formula; symmetry; system; functional; remark; result; expt.
Ti2Hf2VN5; I4mm; -; LAK; -; "N(E) within ~0.2 eV of EF 0.397 states/eV per atom; spin polarisation near the Fermi level 10.62 %; highest spin magnetic moment among all atomic sites 1.788 μ_B"; -
ZrWN; Cm; -; rev-vdW-DF2; -; N(E) within ~0.2 eV of EF 0.343 states/eV per atom; -
RbLi2BaSe4; I4mm; -; r²SCAN; doubtful; N(E) within ~0.2 eV of EF 0.233 states/eV per atom; -
NbMoS3Se; P3m1; -; LDA; -; N(E) within ~0.2 eV of EF 0.461 states/eV per atom; -
NbWS2Te2; -; atomically thin sheet, biaxially strained in plane by -1%; rVV10; -; N(E) within ~0.2 eV of EF 0.723 states/eV per atom; -
WZrSSe3; P3m1; in the WMoSSe3 lattice; WC; -; N(E) within ~0.2 eV of EF 0.401 states/eV per atom; -
C54 TiSi2; Fddd; +1.5% uniaxial strain along [010]; GGA-PBE; -; N(E) within ~0.2 eV of EF 0.365 states/eV per atom; -
FeScO3; R32; in the FeAlO3 lattice; GGA-PBE; -; "N(E) within ~0.2 eV of EF 0.497 states/eV per atom; spin polarisation near the Fermi level -100 %; highest spin magnetic moment among all atomic sites 0.895 μ_B"; unstrained FeScO3 (R3c): ordered moment = 3.71 μB (for Fe, roughly, at 5 K)